| Formula | Space group | Theory | Remark | Result | expt. |
|---|---|---|---|---|---|
| RbLaSiSe4 | P21 | r2SCAN+rVV10 | - | electric field gradient V_zz at Rb 2.47 ×10²¹ V/m²; Rb quadrupolar asymmetry parameter η_Q 0.50; size of the Rb NMR quadrupolar coupling C_Q 7.96 MHz; maximum rubidium nuclear quadrupole resonance (NQR) frequency 4.14 MHz; electric field gradient V_zz at La -6.87 ×10²¹ V/m²; La quadrupolar asymmetry parameter η_Q 0.63 | - |
| LaIr4Sn6 | I-42m | r2SCAN meta-GGA | - | DOS at E_F with SOC 0.32 per eV per atom | - |
| Ca2TiPt4Ge3 | P-4m2 | r2SCAN meta-GGA | - | ρλ along the worst axis 24.2 ×10⁻¹⁶ Ω m² | - |
| Ba6PtRu2O12Cl2 | P-3m1 | r2SCAN meta-GGA | - | B/G ratio 2.49; v_l 4.06 km/s; shear wave velocity 2.08 km/s; Debye sound velocity v_D 2.32 km/s; Debye temperature (Θ_D) 258 K; theoretical minimum κ_L 0.63 W/m-K | - |
| Na2LaYF8 | I-4m2 | r2SCAN meta-GGA | - | F 2p electron count per atom (filled states) 5.6; centroid of the occupied F 2p PDOS (E_VBM = 0) -1.25 eV | - |
| PrVO3 | P21/c | HSE06 hybrid DFT | 4f levels left out | calculated E_gap 2.87 eV | - |
| TaNbGaC | P-6m2 | r2SCAN meta-GGA | - | size of the Nb NMR quadrupolar coupling C_Q 26.7 MHz; maximum niobium nuclear quadrupole resonance (NQR) frequency 4.46 MHz; electric field gradient V_zz at C 0.14 ×10²¹ V/m²; C quadrupolar asymmetry parameter η_Q 0.00 | - |
| La4PdSn8 | Pmm2 | r2SCAN meta-GGA | - | La 5d electron count per atom (filled states) 2.2; lanthanum 5d band centre (filled states only, Fermi level at zero) -1.90 eV; La 4f electron count per atom (filled states) 0.1; lanthanum 4f band centre (filled states only, Fermi level at zero) -1.30 eV; Pd 4d electron count per atom (filled states) 9.3; palladium 4d band centre (filled states only, Fermi level at zero) -3.51 eV | - |
| Ti12AuGa3 | Pmmm | r2SCAN meta-GGA | - | incompressibility 122 GPa | - |
| Sr3Ni2O6 | R-3c | r2SCAN+U shifted to the HSE06 gap | - | long-wavelength refractive index 2.18; electronic part of the relative permittivity (ε_el) 4.74; refractive index n (λ = 589 nm) 2.31; long-wavelength Δn 0.100; birefringence at a wavelength of 589 nm 0.126; Abbe number 9.4 | - |
| NaNbO3 | Pmc21 | r2SCAN shifted to the HSE06 gap | - | energy at which direct absorption first reaches 1 per micrometre 4.43 eV; calculated blueshift of the absorption onset from the bandgap 0.59 eV; energy at which direct absorption first reaches 10 per micrometre 4.73 eV; α_dir(589 nm) 0.00 per μm; ideal PCE at 0.5 μm absorber thickness (direct transitions only) 0.0 % | - |
| C12H12CdCl2N2 | C2/c | r2SCAN+rVV10 | - | electron effective mass m_e* along the c direction 2.9 m_0 | - |
| KAlSnS4 | I-4 | r2SCAN+rVV10 | - | electron DOS effective mass 0.86 m_0; effective density of states in the conduction band at 300 K 2e+19 per cm³; energy offset of the second conduction band from the first 1.50 eV; m_h* 4.9 m_0; valence-band density-of-states effective mass 10 m_0; effective density of states at the valence band edge at 300 K 7.9e+20 per cm³ | - |
| AgFeF4 | Cmcm | r2SCAN+U | - | largest magnetic moment from the spin density integrated over an atomic sphere 4.03 μ_B; ΔE (lowest non-altermagnetic order minus lowest altermagnetic order) -54 meV per magnetic atom | - |
| SrGeS3 | C2/m | r2SCAN + spin-orbit coupling | - | magnitude of the valence-band spin splitting 0.00 meV; linear spin-splitting coefficient for holes 0.00 eV Å; spin-splitting energy ΔE (CB) 0.00 meV; conduction band spin splitting parameter α_c 0.00 eV Å | - |
| C5H8N6OS2 | P-1 | r2SCAN+rVV10 | - | electric field gradient V_zz at O -14.5 ×10²¹ V/m²; O quadrupolar asymmetry parameter η_Q 0.40; size of the O NMR quadrupolar coupling C_Q 8.97 MHz; maximum oxygen nuclear quadrupole resonance (NQR) frequency 2.61 MHz | - |
| MnTiSe4 | P2/m | r2SCAN+rVV10 | - | m(Mn) 3.24 μ_B; m(Ti) 0.09 μ_B | - |
| Ag2HgSiSe2S2 | Fmm2 | r2SCAN + spin-orbit coupling | - | magnitude of the valence-band spin splitting 0.00 meV; spin-splitting energy ΔE (CB) 0.00 meV; conduction band spin splitting parameter α_c 0.35 eV Å | - |
| KRe2O4F7 | P2/c | r2SCAN+rVV10 shifted to the HSE06 gap | - | energy at which direct absorption first reaches 1 per micrometre 5.34 eV; calculated blueshift of the absorption onset from the bandgap 0.53 eV; energy at which direct absorption first reaches 10 per micrometre 5.88 eV; α_dir(589 nm) 0.00 per μm; ideal PCE at 0.5 μm absorber thickness (direct transitions only) 0.0 % | - |
| orthorhombic ZnSnN2 | Pna21 | r2SCAN shifted to the HSE06 gap | - | long-wavelength refractive index 2.53; electronic part of the relative permittivity (ε_el) 6.41; refractive index n (λ = 589 nm) 2.61; long-wavelength Δn 0.033; birefringence at a wavelength of 589 nm 0.082; energy at which direct absorption first reaches 1 per micrometre 1.38 eV | - |
| CsRbNpBr6 | P-31c | r2SCAN+rVV10 | - | cell volume per atom 41.3 Å3/atom | - |
| Ca5In2N4 | Cmce | HSE06 hybrid DFT | - | calculated E_gap 0.00 eV | - |
| BaMg5Sn2 | Immm | r2SCAN meta-GGA | - | mean Bader atomic volume of barium 31.3 Å³; mean Bader atomic volume of magnesium 13.2 Å³; mean Bader atomic volume of tin 58.2 Å³ | - |
| InGaS3 | Cmc21 | GW (G₀W₀@r2SCAN) | - | calculated E_gap 3.03 eV | InGaS3 (P61): band gap = 2.73 eV (imaging spectroscopic ellipsometry) |